{"formula": "W2MoCo2Ni7", "sg": "C2/m", "case": "-4.5% (010) biaxial strain", "xc": "r2SCAN", "distance from W to its farthest first-shell neighbor [Å]": 2.679, "strain perpendicular to the (010) plane [%]": 7.402}
{"formula": "Co2Ni3Pd3", "sg": "P2/m", "xc": "PBEsol", "cell volume per atom [Å³ per atom]": 12}
{"formula": "IrCo4", "sg": "C2/m", "xc": "PBEsol+DMFT", "largest screened d-shell local moment in the paramagnetic phase [Bohr magnetons]": 0.626, "largest instantaneous d-shell magnetic moment [Bohr magnetons]": 1.588, "m*/m_band": 1.891}
{"formula": "In2Ga4SeS5", "sg": "Cm", "case": "shear strain of +5.4% between the [010] and [100] directions", "xc": "rev-vdW-DF2", "directional harmonic mean hole mass ⟨1/mh*⟩⁻¹ [mₑ]": 0.285, "ΔE vs. the undeformed cell [meV per atom]": 3.419, "τ [GPa]": 0.839}
{"formula": "Cu2NiSn", "sg": "R3m", "case": "at 5 GPa", "xc": "HSE06", "cell volume per atom [Å³ per atom]": 13, "measured": "Cu2NiSn (Fm-3m) at ambient pressure: volume = 13.26 Å³/atom (diffraction)"}
{"formula": "ZrNb3Os", "sg": "R3m", "xc": "HSE06", "calculated energy gap [eV]": 0.0}
{"formula": "Ni3FeS4", "sg": "I-42m", "xc": "PBEsol", "remark": "without LO-TO splitting", "maximum zone-center phonon frequency (no LO-TO splitting) [cm-1]": 435}
{"formula": "AgRh2CoAl4", "sg": "R-3m", "xc": "HSE06", "remark": "doubtful: it includes the strain energy of another functional's geometry", "ΔHf [eV atom⁻¹]": -0.7}
{"formula": "LaInGa", "sg": "P63/mmc", "xc": "MVS", "N(E) within ~0.2 eV of EF [states/eV per atom]": 0.434}
{"formula": "orthorhombic iron disilicide", "case": "under biaxial strain of +3% in the (100) plane, other dimensions fixed", "xc": "PBEsol", "remark": "doubtful: two programs disagree under PBEsol", "average electron effective mass [mₑ]": 3.49}
{"formula": "CuZnO2", "sg": "P3m1", "case": "uniaxial strain ε = +1% along [1-100]", "xc": "vdW-DF-cx", "cell volume per atom [Å³ per atom]": 12}
{"formula": "N", "sg": "Immm", "case": "at 6 GPa", "xc": "DD-r2SCANH", "calculated energy gap [eV]": 12.0, "measured": "N2 (Pa-3): optical gap = 8.5 eV (film, 6 K, VUV absorption)"}
{"formula": "Au5NiP", "sg": "P4/mmm", "xc": "r2SCAN", "remark": "doubtful", "shear sound speed (polycrystalline) [km/s]": 1.236, "θD from elastic constants [K]": 162.6}
{"formula": "indium(II) selenide", "case": "atomically thin sheet, uniaxial Δa/a0 = +0.8%, with a the shortest lattice vector", "xc": "vdW-DF-C09", "average electron effective mass [mₑ]": 0.18}
{"formula": "MgSnN2", "sg": "Cm", "xc": "HSE06", "average electron effective mass [mₑ]": 0.17}
{"formula": "HfAuSi2", "sg": "P4/nmm", "xc": "HISS", "minimum optical phonon frequency ω_min at the Γ point (imaginary modes negative) [cm-1]": -42.18}
{"formula": "Sr2Zn2As3", "sg": "C2/m", "case": "-2.4% (001) biaxial strain", "xc": "HSE06", "calculated energy gap [eV]": 0.6}
{"formula": "NaGaAsH", "sg": "P6_3mc", "xc": "r2SCAN", "directional harmonic mean hole mass ⟨1/mh*⟩⁻¹ [mₑ]": 0.223, "Voigt–Reuss–Hill shear modulus [GPa]": 27.49, "E_Hill [GPa]": 66.74, "elastic stiffness coefficient c11 [GPa]": 107.9, "elastic stiffness coefficient c12 [GPa]": 30.02}
{"formula": "Au6GaBi", "sg": "Pmm2", "xc": "PBEsol", "ΔHf [eV atom⁻¹]": 0.0}
{"formula": "Cs2Li4MoO6", "sg": "P-3m1", "xc": "PBEsol", "ΔHf [eV atom⁻¹]": -1.9}
{"formula": "UPt4Ag", "sg": "F-43m", "xc": "HSE06", "remark": "doubtful: it includes the strain energy of another functional's geometry", "ΔHf [eV atom⁻¹]": -0.6}
{"formula": "Sn4PbZnSe6", "sg": "C2/m", "xc": "PBEsol", "ΔHf [eV atom⁻¹]": -0.4}
{"formula": "hexagonal iron monogermanide", "case": "uniaxial strain ε = +2.4% along [11-20]", "xc": "MACE-MPA-0 (machine-learned potential)", "ΔE vs. the undeformed cell [meV per atom]": 5.164, "uniaxial stress (tension positive) [GPa]": 4.736}
{"formula": "BaBiCuSe3", "sg": "Cmcm", "case": "lattice fixed to that of BaBiCuTe3", "xc": "B1WC", "calculated Eg (direct) [eV]": 1.565}
{"formula": "Y2VNiO6", "sg": "R-3", "xc": "r2SCAN", "remark": "doubtful", "N(E) within ~0.2 eV of EF [states/eV per atom]": 0.457, "spin polarisation near the Fermi level [%]": -100, "max. atomic spin moment ms [Bohr magnetons]": 1.597}
{"formula": "Au4Cu3Zn", "sg": "I4/mmm", "xc": "MACE-MPA-0 (machine-learned potential)", "elastic stiffness coefficient c44 [GPa]": 59.73, "Voigt-Reuss-Hill Poisson ratio ν_VRH": 0.399, "polycrystalline longitudinal elastic wave velocity vl [km/s]": 3.391, "shear sound speed (polycrystalline) [km/s]": 1.388, "θD from elastic constants [K]": 188.4}
{"formula": "SiSTe", "sg": "P2/m", "xc": "r2SCAN+rVV10", "theoretical density [g/cm³]": 4.494, "mean NN distance [Å]": 2.450, "unit-cell edge length a [Å]": 6.096, "length of lattice vector b [Å]": 3.522, "cell length c [Å]": 6.539, "interaxial angle β in the conventional cell [°]": 98.81}
{"formula": "Pt3SeS3Te2", "sg": "P3m1", "case": "P3m1 order with 33% unlike pairs", "xc": "rev-vdW-DF2", "N(E) within ~0.4 eV of EF [states/eV per atom]": 0.351}
{"formula": "Na2CdGeS4", "sg": "Pmn2_1", "xc": "PET-MAD-S 1.6 (machine-learned potential)", "remark": "without LO-TO splitting", "maximum zone-center phonon frequency (no LO-TO splitting) [cm-1]": 395}
{"formula": "Ba2SrLu4O9", "sg": "R32", "case": "at 15 GPa", "xc": "r2SCAN", "remark": "doubtful", "average electron effective mass [mₑ]": 3.06}
{"formula": "AuPbBi", "sg": "P3m1", "xc": "SCAN", "remark": "doubtful: it includes the strain energy of another functional's geometry", "ΔHf [eV atom⁻¹]": -0.1}
{"formula": "Sr2AuCd3", "sg": "Imm2", "xc": "MACE-MPA-0 (machine-learned potential)", "minimum optical phonon frequency ω_min at the Γ point (imaginary modes negative) [cm-1]": -28.01}